compound & space group & system & functional & remark & theoretical band gap [eV] & measured \\
\hline
matlockite PbFCl & - & - & DFT (LDA) & - & 3.15 & band gap = 5.2 eV (single crystal, reflection spectroscopy) \\
β-sodium azide & - & 2.5 GPa & PBE0@PBE & - & 5.94 & - \\
ordered Cd0.5Zn0.5Te & P-4m2, tetragonal & - & PBEsol0 & - & 2.31 & - \\
C15 Pt2Sr & - & - & DFT (PBE) & - & 0.00 & band gap = 0 eV (C15, a metal, no gap) \\
beta-carborundum & - & under uniaxial strain of +2.4% in the [110] direction, other dimensions fixed & DFT (PBEsol) & - & 1.08 & unstrained SiC (β (cubic, diamond-type), F-43m): band gap = 2.2 eV \\
Li3As & P63/mmc & on the lattice of Li3P & PBEsol+SOC & - & 0.32 & - \\
InBN2 & P-4m2 & -0.5% biaxial strain in the (001) plane & MS2 & - & 0.97 & - \\
hexagonal lanthanum sesquioxide & P-3m1, trigonal & - & DFT (LDA) & - & 3.71 & band gap = 5.8 eV (hexagonal) \\
zinc-blende aluminum monophosphide & - & - & PBE0 & - & 3.08 & band gap = 2.4 eV (zincblende, indirect) \\
HfSiC2 & P-4m2, tetragonal & +2% (001) biaxial strain & hybrid DFT (HSE06) & doubtful: the step to a band edge, which was taken from another method's bands, may not hold here & 0.62 & - \\
caesium hexachloroplumbate(IV) & Fm-3m, cubic & -1.2% (001) biaxial strain & WC & - & 1.29 & - \\
trilithium antimonide & Fm-3m, cubic & -0.75% uniaxial deformation along [111] & SCAN & - & 1.01 & unstrained Li3Sb (β, Fm-3m): band gap = 1.25 eV \\
c-boron nitride & - & -2% (110) biaxial strain & GW (G0W0 from PBE) & - & 5.83 & unstrained BN (cubic, F-43m): band gap = 6.5 eV \\
half-Heusler yttrium platinum antimonide & - & - & DFT (LDA) & - & 0.50 & band gap = 0.16 eV (high-temperature resistivity) \\
ordered Sc0.5Al0.5N & P4/mmm, tetragonal & +1.2% uniaxial deformation along [110] & B3LYP & - & 2.29 & - \\
HfBa2O4 & I4/mmm, tetragonal & - & HSE06@PBE & - & 4.97 & - \\